First-principles data

Compound; Space group; System; expt.; Theory; Remark; Result
orthorhombic HfO4Si; Imm2, no. 44; at the lattice parameters of GeSiO4; -; PBEsol; -; electron band mass 0.65 mₑ
ScPb2TaO6; Pmm2; -3% uniaxial strain along [100]; -; r2SCAN; -; "hole conductivity effective mass (directional harmonic mean) 0.533 mₑ; strain energy per atom 8.540 meV/atom; applied uniaxial stress (σ > 0 for tension) -6.197 GPa"
rhombohedral O6Pb2SnTi; R3m, no. 160; -; -; r2SCAN; -; hole conductivity effective mass (directional harmonic mean) 0.781 mₑ
Au4GaSn; R3; -; -; r2SCAN; doubtful: it includes the strain energy of another functional's geometry; formation energy per atom 0.01 eV per atom
cubic CaO4S; F-43m, no. 216; -0.5% [001] uniaxial strain; -; PBEsol; -; calculated direct band gap 5.178 eV
rhombohedral GaO4ScZn; R3m, no. 160; -; -; SevenNet-0 (machine-learned potential); -; formation energy per atom -2.37 eV per atom
tetragonal CaNaO2; P4/mmm, no. 123; -; -; PBEsol; -; "c13 39.12 GPa; c33 168.7 GPa; c44 20.81 GPa; νH 0.315; polycrystalline longitudinal elastic wave velocity vl 6.583 km s⁻¹; vt (polycrystal) 3.424 km s⁻¹"
Cd5S3Se2; Cm; -; -; PBE; -; electron band mass 0.09 mₑ
hexagonal CsNa2; P63/mmc, no. 194; -; -; PW91; -; formation energy per atom -0.08 eV per atom
3C-SiC; F-43m; -; smallest direct gap = 6.0 eV (3C, 298 K); PBE0@PBE; -; calculated direct band gap 6.381 eV
tetragonal BiHoPt; P42/mmc, no. 131; -; -; WC; -; "degree of spin polarisation around EF -87.32 %; maximum local spin moment 3.546 μB"
CuBiO2; Immm; -2.25% biaxial strain in the (010) plane, other dimensions held; -; vdW-DF-C09; -; electron band mass 0.31 mₑ
monoclinic AlN5Sc3Y; Cm, no. 8; -; -; r2SCAN; -; formation energy per atom -1.89 eV per atom
rhombohedral Al2LaO6Y; R32, no. 155; -; -; PBEsol; -; calculated VBM–CBM gap 4.49 eV
TaNbO4; Pmmm; -; -; SevenNet-0 (machine-learned potential); -; atomic volume 12.1 A^3/atom
S2W; -; 2D sheet, at the lattice parameters of WSe2; -; Stillinger-Weber (force field); -; frequency of the lowest Γ-point optical mode (negative values denote imaginary frequencies) 274.5 1/cm
rock-salt ClLi; -; -; shear modulus = 19.23 GPa (rock salt, 295 K, Hill average of measured single-crystal constants, ultrasonic pulse), Young's modulus = 47.97 GPa (NaCl structure, polycrystal, 298 K, Voigt-Reuss-Hill average of single-crystal constants, from single-crystal elastic constants), C11 = 49.4 GPa (300 K), C12 = 22.8 GPa (rock-salt, single crystal, 298 K), C44 = 24.95 GPa (B1, single crystal, 298 K, adiabatic); PBEsol; -; "Voigt–Reuss–Hill shear modulus 23.74 GPa; VRH Young's modulus 58.14 GPa; c11 63.59 GPa; c12 20.96 GPa; c44 25.51 GPa"
AlB2-type ScB2; P6/mmm; at 6 GPa; -; AM05; -; "density of states N(E) averaged over approximately EF ± 0.2 eV 0.307 states/eV per atom; avg. Fermi velocity vF 6.109 10⁵ m/s"
hexagonal CO4Si; P-6m2, no. 187; -; -; PBEsol; -; calculated VBM–CBM gap 5.70 eV
trigonal MoSSe; P3m1, no. 156; -; -; PBE+D3(BJ); -; electron band mass 0.64 mₑ
tetragonal Ba2O6SnZr; P4/mmm, no. 123; -; -; PBEsol; -; static εr 34.1
cubic O2Zr; -; -; "Poisson's ratio = 0.31 (cubic, 298 K); O2Zr (phase not stated): longitudinal speed of sound = 7020 m/s (ceramic, sample density 5.70 g/cm3), transverse speed of sound = 3660 m/s (ceramic, sample density 5.70 g/cm3)"; PBE; -; "νH 0.290; polycrystalline longitudinal elastic wave velocity vl 8.023 km s⁻¹; vt (polycrystal) 4.361 km s⁻¹; Debye temperature from elastic constants 648.3 K"
β-N4Si3; -; biaxially strained by -1.2% in the (0001) plane; "unstrained N4Si3 (hexagonal, P63/m): a = 7.608, c = 2.911 Å (298 K, hexagonal form with the shorter c axis); unstrained N4Si3 (β, P63/m): density = 3.1 g/cm³ (ceramic, hot-pressed)"; PBEsol; -; "cell parameter a 7.533 Å; cell parameter along the c axis 2.926 Å; theoretical density 3.239 g/cm³; mean nearest-neighbor separation 1.722 Å; d_min(Si–first shell) 1.718 Å; maximum distance from Si to its first-shell neighbors 1.734 Å"
orthorhombic B3Cr2W; Amm2, no. 38; biaxially strained by +2% in the (001) plane; -; PBEsol; -; "density of states N(E) averaged over approximately EF ± 0.4 eV 0.681 states/eV per atom; strain energy per atom 13.33 meV/atom; mean in-plane stress σ∥ (positive = tensile) 11.75 GPa"